Simulation summary

HgGeTe [P3m1]
functional: HSE06+D3
formation energy: 0.0 eV per atom

BiZn8Ga15Ge8N32 [I-4]
functional: r²SCANh
formation energy: -0.4 eV per atom

Mg7Zn16GeS24 [Pm], no spin
functional: r²SCANh
formation energy: -1.2 eV per atom

KPbIO6 [P312]
functional: DFT (r2SCAN)
formation energy: -0.9 eV per atom

Nb3Te4 [P6_3/m]
functional: DFT (r2SCAN)
formation energy: -0.6 eV per atom

ScGeTe4 [Cmc2_1]
functional: r²SCAN+rVV10
formation energy: -0.6 eV per atom

BaMn2Ru4O11 [C2/c]
functional: DFT (r2SCAN)
formation energy: -1.6 eV per atom

La2O(CN2)2 [C2/c]
functional: r²SCAN+rVV10
formation energy: -1.5 eV per atom

PbHfO3 (lead hafnium oxide) [I4/m]
functional: DFT (r2SCAN)
formation energy: -2.7 eV per atom

GdCo2Ge2 [I4/mmm]
functional: DFT (r2SCAN)
formation energy: -0.5 eV per atom

NaCl-type rubidium bromide
functional: DFT (r2SCAN)
formation energy: -2.0 eV per atom
experiment: formation enthalpy -389.2 kJ/mol, or -2.017 eV/atom (298 K)

LiAg3In [R-3m]
functional: DFT (r2SCAN)
formation energy: -0.1 eV per atom

B2 ScRh [Pm-3m]
functional: r²SCAN+rVV10
formation energy: -1.1 eV per atom
experiment: formation enthalpy -189 kJ/mol (powder, direct synthesis calorimetry)

rhombohedral Bi2Te3 [R-3m]
functional: DFT (r2SCAN)
formation energy: -0.3 eV per atom
experiment: formation enthalpy -79.1 kJ/mol (at 298 K, by electromotive force measurements)

Sc4TcGa [F-43m]
functional: DFT (r2SCAN)
formation energy: -0.3 eV per atom

Ba3Au3Zn2 [Cmcm]
functional: DFT (r2SCAN)
formation energy: -0.6 eV per atom

AuCu3-type ThSn3
functional: r²SCAN+rVV10
formation energy: -0.5 eV per atom

Mg2CdS3 [Fdd2]
functional: DFT (r2SCAN)
formation energy: -1.4 eV per atom

In4SnO8 [C2/m]
functional: DFT (r2SCAN)
formation energy: -1.8 eV per atom

YSc2N3 [P-3m1]
functional: r²SCAN+rVV10
formation energy: -2.1 eV per atom

Ti2N (dititanium nitride) [P-31m]
functional: DFT (r2SCAN)
formation energy: -1.4 eV per atom
experiment: Ti2N (P42/mnm): formation enthalpy -397.4 kJ/mol (handbook value quoted as experimental)

CoNi3Si4 [P21/m]
functional: DFT (r2SCAN)
formation energy: -0.5 eV per atom

Sn24O44(CO4) [P-4], without spin polarization
functional: DFT (r2SCAN)
formation energy: -1.7 eV per atom

K3VSe4 [I-42m]
functional: r²SCAN+rVV10
formation energy: -1.1 eV per atom